[HSE06] tetragonal Tl₂HgSnS₄ [I4̄2m]: calculated VBM–CBM gap = 1.50 eV
[r2SCAN+rVV10] BiZn2O2(PO4) [Pnma]: formation enthalpy = -1.95 eV per atom
[r²SCAN] tetragonal TbMn₄Al₈ [I4/mmm]: formation enthalpy = -0.37 eV per atom
[r²SCAN] monoclinic Gd₂MoO₆: formation enthalpy = -3.15 eV per atom
[vdW-DF3-opt2] 1T-TaTe₂ [P3̄m1]: atomic volume = 26.6 Å³ per atom [expt.: TaTe2 (C2/m): volume 26.32 Å³/atom (diffraction)]
[r²SCAN] orthorhombic Gd₃Co₃Ga [Cmcm]: shear modulus G = 22 GPa, Young modulus = 60 GPa
[r2SCAN+U] tetragonal Ba₃MnO₅ [I4/mcm]: shear modulus G = 36 GPa, Young modulus = 95 GPa
[Boltzmann equation in the hybrid HSE06] monoclinic AgCdAlTe₃ [Cm]: κ_C/(κ_P + κ_C) at 300 K (phonon BTE, HSE06) = 2.43 %, HSE06 Boltzmann-transport lattice thermal conductivity anisotropy (highest/lowest direction) at 300 K = 1.24, smallest principal value of the HSE06 BTE lattice thermal conductivity tensor at 300 K = 2.10 W/m-K, average fractional linewidth Γ/ω at T = 300 K from the HSE06 phonon BTE = 2.66 %, HSE06 lattice thermal conductivity κ_lat at 300 K, averaged over x, y and z = 2.31 W/m-K
[the Boltzmann equation for a metal (on r2SCAN's electron-phonon coupling, with PBEsol's spin-orbit correction)] orthorhombic La₂InTe [Cmcm]: electron mean free path λ at 300 K (r2SCAN, with any SOC correction) = 5.3 nm, r2SCAN electron-phonon resistivity at 300 K, SOC-corrected where applicable = 70.67 μΩ cm, r2SCAN square-wire resistivity ρ (w = 8 nm, T = 300 K, any SOC correction included) = 65.8 μΩ cm, r2SCAN Drude scattering time τ of electrons at 300 K, including any SOC correction = 12.5 fs, resistivity anisotropy ρ_max/ρ_min = 2.26, electron-phonon resistivity at 300 K along the direction of highest conductivity = 45.88 μΩ cm
[r2SCAN+D4] orthorhombic Nb₂AsS₁₀ [P2₁2₁2]: atomic volume = 25.9 Å³ per atom
[r²SCAN] tetragonal DyFe₂B₂ [I4/mmm]: formation enthalpy = -0.36 eV per atom
[an optimally tuned hybrid (PBE-based, with a spin-orbit correction)] hexagonal Y₃CuSiSe₇ [P6₃]: calculated E_g^dir − E_g (optimally tuned hybrid) = 0.28 eV
[HSE06] monoclinic Sr₂LaNbO₆ [P2₁/c] (remark: with a line 93% as strong at 150 cm⁻¹): position of the strongest IR peak (HSE06) = 310 cm⁻¹
[Boltzmann equation in the hybrid HSE06] cochromite (CoCr₂O₄) (remark: without scattering by spins): HSE06 Boltzmann-transport lattice thermal conductivity anisotropy (highest/lowest direction) at 300 K = 1.00, smallest principal value of the HSE06 BTE lattice thermal conductivity tensor at 300 K = 54.60 W/m-K, HSE06 lattice thermal conductivity κ_lat at 300 K, averaged over x, y and z = 54.6 W/m-K
[r²SCAN] orthorhombic Sc₂TeS₂(010) [Immm]: surface energy γ = 0.41 J m-2
[AMSET without the carriers' screening of phonons (r2SCAN's bands fitted to HSE06's, with spin-orbit coupling)] Mg2InSbN4 [Pmn21]: fraction of electron scattering due to polar phonons in the pure crystal at 900 K = 93 %, n-type power factor anisotropy at 900 K (AMSET, best-axis peak over worst-axis value at the same doping) = 1.2, maximum n-type power factor along the best axis at 900 K (AMSET) = 5.1 μW/(cm K²), AMSET n-type conductivity at 900 K for n = 10¹⁹ cm⁻³ = 79 S/cm, AMSET carrier mobility at an n-type doping level of 10¹⁹ cm⁻³ and T = 900 K = 49 cm²/Vs
[r²SCAN] mullite-type Bi₂Fe₄O₉: largest site-resolved magnetic moment = 3.82 Bohr magnetons, saturation magnetic polarisation J_s = 0.00 T, E(lowest non-FM order) − E(FM) = -284 meV per magnetic atom [expt.: ordered moment 3.52 μB (single crystal, for Fe, 15 K, single-crystal neutron diffraction)]
[r2SCAN+rVV10] Sr2Ni [Pnma]: formation enthalpy = 0.02 eV per atom
[r²SCAN] tetragonal MnCu₈(211) [I4/mmm]: surface energy γ = 1.73 J m-2
[r²SCAN] ThCr2Si2-type BaPd₂As₂ [I4/mmm]: formation enthalpy = -0.83 eV per atom
[Boltzmann equation in PET-MAD, on a structure that the potential relaxed and DFT didn't] cubic MgS [F4̄3m], temperature: 300: wave-like tunneling fraction of κ_L at 300 K from the Boltzmann transport equation with a machine learning potential = 1.00 %, four-phonon scattering fraction for heat-carrying phonons at 300 K (BTE, MLIP) = 12.0 %, phonon mean free path at 50% cumulative lattice thermal conductivity at 300 K (BTE, machine-learning potential) = 69.9 nm, a-axis lattice thermal conductivity at 300 K (BTE, machine-learned potential) = 47.39 W/m-K, phononic thermal conductivity κ_ph parallel to the crystallographic b axis at 300 K from the BTE with a machine learning potential (MLP) = 47.39 W/m-K, κ_L,c(300 K) from MLIP + phonon BTE = 47.39 W/m-K
[r2SCAN+rVV10] Ba3Ca3Sb2N2 [P63/mmc]: atomic volume = 27.4 Å³ per atom
[r²SCAN] tetragonal Sr₂CuCoN₂(001) [P4₂/mnm]: E_vac − E_F = 1.87 eV
[Boltzmann equation in r2SCAN] LuZn3N3 [P63/mmc]: Wigner coherence term as a fraction of the total lattice thermal conductivity at 300 K (r2SCAN, Boltzmann transport) = 5.51 %, κ_L,max/κ_L,min at 300 K (r2SCAN, BTE) = 1.43, κ_lat along the lowest-conductivity axis (T = 300 K, BTE, r²SCAN) = 5.25 W/m-K, mean relative phonon linewidth at 300 K (BTE, r2SCAN) = 2.75 %, κ_l,avg (300 K, phonon BTE, r2SCAN) = 6.77 W/m-K